V6CrRu (P4/mmm) was studied in GGA-PBEsol, where its DOS within ~0.2 eV of EF equals 1.008 states/eV per atom.

CuP2Si (I-42d, #122) (-2.4% [100] uniaxial strain) was studied in r²SCAN, where its mean atomic volume equals 17.6 Å^3/atom.

InBiSSe2 (P3m1) was studied in HSE (remark: doubtful: it includes the strain energy of another functional's geometry), where its formation enthalpy equals -0.48 eV atom⁻¹.

Cu11Ir (C2/m, #12) was studied in PET-OMat-S (machine-learned potential), where its formation enthalpy equals 0.03 eV atom⁻¹.

Within PET-OMat-S (machine-learned potential), Ga3NP2 (P3m1) is found to have a B0 of 88 GPa.

AgCo3Cu3 (I4mm, #107) was studied in EAM (force field), where its isotropic shear modulus μ (Hill approximation) equals 40.46 GPa, its Hill Young's modulus EH equals 109.8 GPa, its elastic stiffness constant C11 equals 187.2 GPa, its elastic stiffness constant C12 equals 69.44 GPa, its elastic stiffness constant C13 equals 121.0 GPa and its elastic stiffness constant C33 equals 168.3 GPa.

Within HSEsol, AsLa2N (Imma, #74) (remark: doubtful: it includes the strain energy of another functional's geometry) is found to have a total-energy difference E − E(ordered P4/mmm) of -119.5 meV/atom.

Within GGA-PBEsol, ordered Mg2Zn0.5Hg0.5As2 (P3m1, #156) (remark: doubtful: the gap is so narrow that the bands may be crossed or inverted) is found to have a computed VBM–CBM gap of 0.08 eV.

Within HSE, Cd2PbSiAs4 (I-42m) is found to have a computed VBM–CBM gap of 0.00 eV.

Within DFT-LDA, C5FeSe5 (C2/c) (+2% biaxial strain in the (100) plane, other dimensions held) is found to have a computed VBM–CBM gap of 1.61 eV.

Co4La3LuSn2 (Amm2, #38) was studied in SOGGA, where its total magnetic moment per atom equals 0.13 Bohr magnetons per atom.

Within PET-MAD-S 1.6+D3(BJ) (machine-learned potential), La2S2HF (P-6m2) is found to have an isotropic shear modulus μ (Hill approximation) of 43.91 GPa, a Hill Young's modulus EH of 112.0 GPa, an elastic stiffness constant C11 of 167.6 GPa, an elastic stiffness constant C12 of 76.76 GPa, an elastic stiffness constant C13 of 46.36 GPa and an elastic stiffness constant C33 of 106.0 GPa.

Within MGGAC, Al4CO4 (Cmc2_1, #36) ([010], [100] shear strain component = +6.75%) (remark: doubtful) is found to have a harmonic mean of the directional hole effective masses of 5.112 m_e.

Within MACE-MPA-0 (machine-learned potential), NdAlSi2 (P-3m1) is found to have a mean atomic volume of 20.7 Å^3/atom.

Within r²SCAN, ordered Ta0.5Nb2.5W2Al (I4mm, #107) is found to have a formation enthalpy of -0.13 eV atom⁻¹.

Within PET-OMAD-S (machine-learned potential), Ca2NSbZn (P2_1/m, #11) (+1% isotropic strain within the (100) plane) is found to have a mean atomic volume of 21.5 Å^3/atom.

alpha-Fe2O3 (R-3c) (+3.38% shear strain between [11-20] and [0001]) was studied in r²SCAN, where its maximum spin magnetic moment on a single atom equals 4.182 μ_B, its elastic strain energy equals 3.041 meV/atom and its shear stress equals 2.743 GPa. Measurements on unstrained Fe2O3 (α, R-3c) find an ordered moment of 4.9 μB (for Fe).

Ag3CuHg2S8Si2 (P1, #1) (under 1.5 GPa) was studied in GW (G0W0@r2SCAN), where its computed smallest direct gap equals 1.385 eV.

AlNaO4Si (I-4, #82) was studied in GGA-PBEsol, where its B0 equals 57 GPa. Measurements on AlNaO4Si (calcium ferrite type, Pnma) find a bulk modulus of 185 GPa (polycrystal, third-order Birch-Murnaghan fit, K' refined, diamond anvil cell XRD).

Within GGA-PBEsol, ScY5Zn6 (Immm, #71) is found to have a formation enthalpy of -0.35 eV atom⁻¹.

Within r²SCAN, cubic O3PbV (Pm-3m, #221) is found to have a DOS within ~0.2 eV of EF of 0.312 states/eV per atom, a spin polarisation near the Fermi level of 99.83 % and a maximum spin magnetic moment on a single atom of 1.069 μ_B.

Al4SSe5 (C2/m) was studied in PET-OMAD-S (machine-learned potential), where its lowest zone-centre optic mode frequency (negative when imaginary) equals -79.69 cm-1.

Within PBEsol+DMFT, CuInC4N4 (P-43m) is found to have a largest persistent d-electron local moment in the paramagnet of 0.005 μ_B and a largest instantaneous d-shell moment m_inst of 0.325 μ_B.

Within r²SCAN, La2O3 (P-3m1) (on the lattice of Pu2O3) is found to have a B0 of 185 GPa. Experimentally, La2O3 (P-3m1) has a bulk modulus of 113 GPa (powder, high-pressure equation of state).